SevenNet-0 (machine-learned potential) run on Ca5MgS6 (calcium magnesium sulfide) [#12] finished: bulk modulus = 62 GPa
vdW-DF-C09 run on CsKPdC2 (cesium potassium palladium carbide) [#156] finished: bulk modulus = 41 GPa
HISS run on HfCdAg2S2Te2 [#42] finished: volume = 28.9 Å³ per atom
r2SCAN run on AgHfNbO5 (silver hafnium niobium oxide) [#15] finished: energy of formation = -2.63 eV per atom
HSE06 run on InMnNO [#26] (remark: not the ground state) finished: net moment = 1.25 μB per atom
r2SCAN run on Ag2InAlTe4 (silver indium aluminum telluride) [#82] finished: energy of formation = -0.41 eV per atom
HSE06 run on BaMgBiH (barium magnesium bismuth hydride) [#156] finished: calculated band gap = 2.02 eV
SCAN+rVV10 run on CaHfN2 (calcium hafnium nitride) [#141] finished: calculated band gap = 0.43 eV
PET-MAD-S 1.6 (machine-learned potential) run on Rb2PoCl6 [#225] (remark: without LO-TO splitting) finished: top optical phonon = 310 cm⁻¹
HSE06 run on Z phase (CrNbN), uniaxial [001] strain of +2% finished: calculated band gap = 0.00 eV
PBEsol+D3(BJ) run on Cs4TeHI [#107] finished: volume = 41.9 Å³ per atom
PBEsol run on Sr4PbTe5 (strontium lead telluride) [#139] finished: calculated band gap = 1.35 eV
HSE06 run on Zn3HgW2O8 [P1], -1.2% uniaxial strain along [001] finished: calculated smallest direct gap = 2.001 eV
HSE06 run on hexagonal SnMn3 [#194] finished: volume = 18.4 Å³ per atom [experiment: volume = 15.77 Å³/atom (diffraction)]
PET-OMat-S (machine-learned potential) run on Mg-Ag-Al compound MgAg2Al2 [#12] finished: lowest optical phonon at the zone centre (negative if imaginary) = 64.20 cm⁻¹
Stillinger-Weber (force field) run on Zn3HgSe2Te2 [#8] finished: shear modulus (Hill average) = 24.99 GPa, Young's modulus (Hill average) = 66.14 GPa, Poisson's ratio (Hill average) = 0.323, longitudinal speed of sound in a polycrystal = 3.907 km/s, transverse speed of sound in a polycrystal = 1.997 km/s, elastic Debye temperature = 222.5 K